DFT results

Calculations on orthorhombic Ca3 Cu3 Ga8 (Immm) with r2SCAN+rVV10 yield an enthalpy of formation of -0.42 eV atom⁻¹.
With DFT (r2SCAN), we obtain for a neutral N vacancy in ThHf2N3 (P-3m1) a total magnetic moment change ΔM upon vacancy formation of 0.00 Bohr magnetons.
Calculations on trigonal I8 Mo3 (P-3m1) with r2SCAN+rVV10 (remark: the magnetic order is undecided) yield a net magnetization of 0.00 μB per atom.
Calculations on orthorhombic S1 Sb2 Se2 (Pnma) with hybrid DFT (HSE06) yield a theoretical direct gap Eg^dir of 1.72 eV. Measurements on S1 Sb2 Se2 (alloy, Pnma) find a band gap of 1.25 eV (nanostructure, optical absorption).